| compound | space group | system | observed | method | remark | result |
|---|---|---|---|---|---|---|
| trigonal Al6N2P3As | P3m1, No. 156 | - | - | PET-MAD-S 1.6 (machine-learned potential) | - | shear modulus (Hill average) 52.07 GPa; Young's modulus (Hill average) 132.5 GPa; elastic constant C11 155.2 GPa; elastic constant C12 61.93 GPa; elastic constant C13 54.21 GPa; elastic constant C33 233.6 GPa |
| monoclinic CaMgLuWO6 | Cm, No. 8 | - | - | r2SCAN meta-GGA | - | mean distance from the Lu site to its 6 nearest neighbours 2.192 Å |
| tetragonal LaScAuSi2 | I-4m2, No. 119 | - | - | DFT (PBEsol) | - | computed band gap 0.00 eV |
| LiSrP | P63/mmc | on the lattice of LiSrAs | - | HSE06+BSE | - | median energy of the optical transitions 3.539 eV |
| Cs2Al2P2S | C2/m | - | - | TM | - | formation energy -0.84 eV/atom |
| Mg3HgS2Te2 | P3m1 | - | - | LAK | - | electron effective mass 0.18 m_e |
| tetragonal MgMoAu2 | P4/mmm, No. 123 | - | - | DFT (PBEsol) | - | lowest optical phonon at the zone centre (negative if imaginary) 76.70 cm⁻¹ |
| h-boron nitride | - | - | - | DFT-LDA | - | lowest optical phonon at the zone centre (negative if imaginary) 40.50 cm⁻¹ |
| rhombohedral Pb2Cd3STe4 | R3m, No. 160 | - | - | rMS-RPBEl | - | hole mass (harmonic mean over directions) 1.963 m_e |
| tetragonal NaCuC2 | P4/mmm, No. 123 | +0.5% uniaxial strain along [100] | - | r2SCAN+D4 | - | computed smallest direct gap 1.097 eV |
| alpha-rhombohedral elemental boron | - | +2.25% uniaxial strain along [11-20] | unstrained B (phase not stated): band gap = 1.58 eV (300 K) | r2SCAN meta-GGA | - | computed band gap 1.64 eV |
| tetragonal Au2HgGeTe4 | I-42m, No. 121 | -1% uniaxial strain along [100] | - | DFT (PBEsol) | - | volume 30.9 Å³/atom |
| tetragonal RuAgZn2 | P4/mmm, No. 123 | on the lattice of RuCuZn2 | - | r2SCAN meta-GGA | - | computed band gap 0.00 eV |
| tetragonal CaIrGe3 | I4mm, No. 107 | - | - | DFT (PBEsol) | - | volume 19.2 Å³/atom |
| trigonal BaLaZn3In | P3m1, No. 156 | - | - | MACE-MPA-0 (machine-learned potential) | doubtful: the cell and its end members may not have kept one structure | energy of mixing from BaLaZn4 and BaLaIn4 in the P6/mmm structure -19.15 meV/atom |
| 4H-carborundum | - | -3.6% biaxial strain in the (0001) plane | unstrained SiC (3C, F-43m): smallest direct gap = 6.0 eV (298 K) | SCAN+rVV10 | doubtful: the cell isn't fully relaxed | computed smallest direct gap 3.590 eV |
| orthorhombic indium orthovanadate (InVO4) | Pnc2, No. 30 | - | - | r2SCAN meta-GGA | - | energy relative to the Cmcm structure 60.48 meV/atom |
| tetragonal dititanium monoxide (Ti2O) | P42/mnm, No. 136 | on the lattice of Zr2O | - | r2SCAN meta-GGA | - | mean distance to the nearest neighbour 2.111 Å; mean distance from the Ti site to its 3 nearest neighbours 2.287 Å |
| In2S3 | R-3c | -2% biaxial strain in the (11-20) plane | unstrained In2S3 (β, I41/amd): smallest direct gap = 2.03 eV (300 K, optical) | DFT (PBEsol) | - | computed smallest direct gap 0.762 eV |
| CsRb2As | Fm-3m | on the lattice of CsK2As | - | PBE0 | - | computed band gap 2.27 eV |
| orthorhombic Hf3ZrCN3 | Immm, No. 71 | - | - | PET-MAD-S 1.6 (machine-learned potential) | - | bulk modulus 230 GPa |
| orthorhombic CaCoOS | Cmc21, No. 36 | +3% shear strain between [010] and [100] | - | HSE06 hybrid DFT | - | computed band gap 3.23 eV |
| tetragonal dizirconium silicide (Zr2Si) | I4/mcm, No. 140 | - | formation enthalpy = -210 kJ/mol (298 K) | DFT (PBEsol) | - | formation energy -0.85 eV/atom |
| Sr2Mn2OS2F2 | I4/mmm | - | - | r2SCAN meta-GGA | - | computed band gap 1.40 eV |
| orthorhombic MgSiN2 | Pna21 | -0.8% biaxial strain in the (001) plane | unstrained MgSiN2 (wurtzite-type superstructure, orthorhombic, Pna21): band gap = 5.6 eV (powder, X-ray absorption and emission spectroscopy) | HSE06 hybrid DFT | - | computed band gap 5.66 eV |
| orthorhombic MoW3 | Immm, No. 71 | - | - | HSE06 hybrid DFT | - | volume 15.7 Å³/atom |
| tetragonal BeAg2PbO4 | I-4, No. 82 | - | - | HSE06 hybrid DFT | doubtful: it includes the strain energy of another functional's geometry | formation energy -0.88 eV/atom |
| RbLi2F3 | Immm | - | - | mBEEF | - | volume 12.3 Å³/atom |
| cubic InLaPt4 | F-43m, No. 216 | - | - | MACE-MPA-0 (machine-learned potential) | - | volume 19.4 Å³/atom |
| trigonal Ga5In3Sb8 | P3m1, No. 156 | - | - | r2SCAN meta-GGA | - | lowest optical phonon at the zone centre (negative if imaginary) 20.67 cm⁻¹ |
| V4Ir | C2/m | - | - | r2SCAN+rVV10 | - | volume 13.2 Å³/atom |
| tetragonal YCu4Zn2 | I4/mmm, No. 139 | +1.5% biaxial strain in the (001) plane | - | r2SCAN meta-GGA | - | volume 14.7 Å³/atom |